DFT results

When Al2PCl2Br [P2/m] is calculated with PBE+D3(BJ) (remark: without LO-TO splitting), the ω_max(Γ) is 539 cm⁻¹.
When CdCl2 [R-3m] is calculated with vdW-DF-C09 (remark: without LO-TO splitting), the ω_max(Γ) is 234 cm⁻¹.
We ran PET-MAD-S 1.6+D3(BJ) (machine-learned potential) on GaAlAsSb [R3m, No. 160] (remark: without LO-TO splitting) and found that its ω_max(Γ) is 334 cm⁻¹.
We ran CHGNet 0.3.0 (machine-learned potential) on In2S3 (indium sulfide) [R-3, No. 148] (remark: without LO-TO splitting) and found that its ω_max(Γ) is 228 cm⁻¹. As measured, In2S3 (beta, I41/amd) has a highest zone-centre phonon of 368 cm⁻¹ (300 K, Raman).
We ran CHGNet 0.3.0 (machine-learned potential) on matlockite-type BaFBr [P4/nmm, No. 129] (remark: without LO-TO splitting) and found that its ω_max(Γ) is 231 cm⁻¹.
When B1 indium nitride is calculated with PBEsol (remark: without LO-TO splitting), the ω_max(Γ) is 278 cm⁻¹. Experimentally, InN (F-43m) has a highest zone-centre phonon of 457 cm⁻¹ (film, Raman scattering).
We ran PET-MAD-S 1.6 (machine-learned potential) on Pb2SnHgTe4 [P4/mmm, No. 123] (remark: without LO-TO splitting) and found that its ω_max(Γ) is 115 cm⁻¹.
When LiScSTe [Pmm2, No. 25] (biaxially strained by -1% in the (001) plane) is calculated with PET-OMat-S (machine-learned potential) (remark: without LO-TO splitting), the ω_max(Γ) is 402 cm⁻¹.
We ran PET-OMat-S+D3(BJ) (machine-learned potential) on Al4TeSe2S [P3m1, No. 156] (remark: without LO-TO splitting) and found that its ω_max(Γ) is 453 cm⁻¹.
When 3R-MoS2 [R3m] (at 0.5 GPa) is calculated with GFN1-xTB (tight binding) (remark: doubtful: it relaxed to a cell whose proportions differ from the given one's by over 8%; without LO-TO splitting), the ω_max(Γ) is 405 cm⁻¹. In experiments on MoS2 (P63/mmc) at ambient pressure, the highest zone-centre phonon is 470 cm⁻¹ (300 K, infrared reflectivity).
When SnCuO2 [P4mm, No. 99] is calculated with optB88-vdW (remark: without LO-TO splitting), the ω_max(Γ) is 511 cm⁻¹.
We ran PBEsol on ScInN2 [R-3m, No. 166] (biaxially strained by +3% in the (10-10) plane) (remark: without LO-TO splitting) and found that its ω_max(Γ) is 557 cm⁻¹.